Calculated properties

Calculations on hcp Cd (+0.75% biaxial strain in the (10-10) plane) with DFT-PBEsol yield a volume of 21.1 Å³ per atom. As measured, unstrained Cd (P63/mmc) has a volume of 21.59 Å³/atom (diffraction).
Calculations on MgGeN$_2$ (P3m1) with DFT-PBEsol yield a volume of 12.0 Å³ per atom.
With DFT (LDA), we obtain for the potassium fluoride KF (Fm$\bar{3}$m) a volume of 17.3 Å³ per atom. In experiments on it, the volume is 19.11 Å³/atom (diffraction).
With AM05, we obtain for fluorite-type PtAl$_2$ a volume of 17.2 Å³ per atom. Measurements on it find a volume of 17.20 Å³/atom (diffraction).
With DFT (LDA), we obtain for B2 CoAl (Pm-3m) a volume of 11.0 Å³ per atom.
With AM05, we obtain for Mo (Im$\bar{3}$m) a volume of 15.2 Å³ per atom. Experimentally, Mo (Im-3m) has a volume of 15.58 Å³/atom (diffraction).
With DFT-PBEsol, we obtain for wurtzite AlN (P6$_3$mc) (at 10 GPa) a volume of 10.0 Å³ per atom. In the lab, AlN (P63mc) at ambient pressure shows a volume of 10.43 Å³/atom (diffraction).
With SCAN, we obtain for NaNSiO (R3m) a volume of 16.0 Å³ per atom.
Calculations on intermetallic PtCu$_3$ (P$\bar{6}$m2) with DFT-PBEsol yield a volume of 12.5 Å³ per atom.
Calculations on the zirconium titanium nitride ZrTi$_2$N$_3$ (P$\bar{3}$m1) with PET-OMat-S (machine-learned potential) yield a volume of 10.5 Å³ per atom.
With PET-OMat-S (machine-learned potential), we obtain for Hf$_2$TiCN$_2$ (P3m1) a volume of 11.3 Å³ per atom.
Calculations on the strontium magnesium nitride SrMg$_2$N$_2$ (P$\bar{3}$m1) (+1.6% biaxial strain in the (0001) plane) with PET-OMAD-S (machine-learned potential) yield a volume of 14.6 Å³ per atom.
With DFT-r2SCAN, we obtain for intermetallic TiRhAl$_2$ (P4/mmm) a volume of 14.7 Å³ per atom.
Calculations on Mg$_2$PI (R$\bar{3}$m) with PET-OMAD-S (machine-learned potential) yield a volume of 23.1 Å³ per atom.
Calculations on Li$_2$CN$_2$ (I4/mmm) (+1% uniaxial strain along [001]) with DFT-r2SCAN yield a volume of 11.6 Å³ per atom. Measurements on unstrained Li2CN2 (I4/mmm) find a volume of 11.78 Å³/atom (diffraction).
Calculations on the titanium palladium silicide TiPdSi (P4/nmm) with DFT-PBEsol yield a volume of 15.2 Å³ per atom.
With SevenNet-l3i5 (machine-learned potential), we obtain for alpha-Al (-0.8% biaxial strain in the (111) plane) a volume of 16.4 Å³ per atom. As measured, unstrained Al (Fm-3m) has a volume of 16.41 Å³/atom (diffraction).
With DFT-PBEsol, we obtain for NiAs-type PtSn (P63/mmc) a volume of 20.0 Å³ per atom. In the lab, it shows a volume of 19.78 Å³/atom (diffraction).
With PET-MAD-S 1.6 (machine-learned potential), we obtain for γ-TiAl (P4/mmm) (+3% biaxial strain in the (001) plane) a volume of 16.5 Å³ per atom.
With DFT-PBEsol, we obtain for the sodium indium selenide NaInSe$_2$ (R$\bar{3}$m) a volume of 23.8 Å³ per atom. When it is measured, the volume is 23.79 Å³/atom (diffraction).
Calculations on ScAu (Pm-3m) with optB88-vdW yield a volume of 19.5 Å³ per atom. Experimentally, it has a volume of 19.14 Å³/atom (diffraction).
With DFT (LDA), we obtain for Ag3In (Pmm2) a volume of 17.4 Å³ per atom. When Ag3In (Pm-3m) is measured, the volume is 17.79 Å³/atom (diffraction).
Calculations on hexagonal CdTe (at 1.5 GPa) with DFT-r2SCAN yield a volume of 34.1 Å³ per atom. Experimentally, CdTe (F-43m) at ambient pressure has a volume of 34.01 Å³/atom (diffraction).
With revTPSS, we obtain for Mg3Sb2 (P-3m1) (at 4 GPa) a volume of 24.2 Å³ per atom. Experimentally, Mg3Sb2 (P-3m1) at ambient pressure has a volume of 26.18 Å³/atom (diffraction).
With PBE+D4, we obtain for the sodium indium oxide NaInO$_2$ (R$\bar{3}$m) a volume of 12.6 Å³ per atom.
Calculations on the gallium yttrium nitride GaYN$_2$ (P$\bar{4}$m2) with TPSS yield a volume of 14.8 Å³ per atom.
With EAM (force field), we obtain for intermetallic Mo$_3$Ag (Pm$\bar{3}$m) a volume of 17.5 Å³ per atom.
Calculations on antifluorite Rb2Se (Fm-3m) with DFT-r2SCAN yield a volume of 43.5 Å³ per atom. In the lab, Rb2Se (Fm-3m) shows a volume of 42.97 Å³/atom (diffraction).
With DFT (LDA), we obtain for NiSi3P4 (I-42m) (-1% biaxial strain in the (001) plane) a volume of 16.7 Å³ per atom. When unstrained NiSi3P4 (I-42m) is measured, the volume is 17.22 Å³/atom (diffraction).
Calculations on Ag (Fm$\bar{3}$m) with PW91 yield a volume of 17.8 Å³ per atom. In the lab, it shows a volume of 17.06 Å³/atom (diffraction).
With PET-OMAD-S (machine-learned potential), we obtain for the strontium magnesium arsenide SrMg$_2$As$_2$ (P$\bar{3}$m1) a volume of 24.6 Å³ per atom.
With DFT-PBEsol, we obtain for Pb$_2$SnS$_2$Se (P$\bar{3}$m1) a volume of 25.9 Å³ per atom.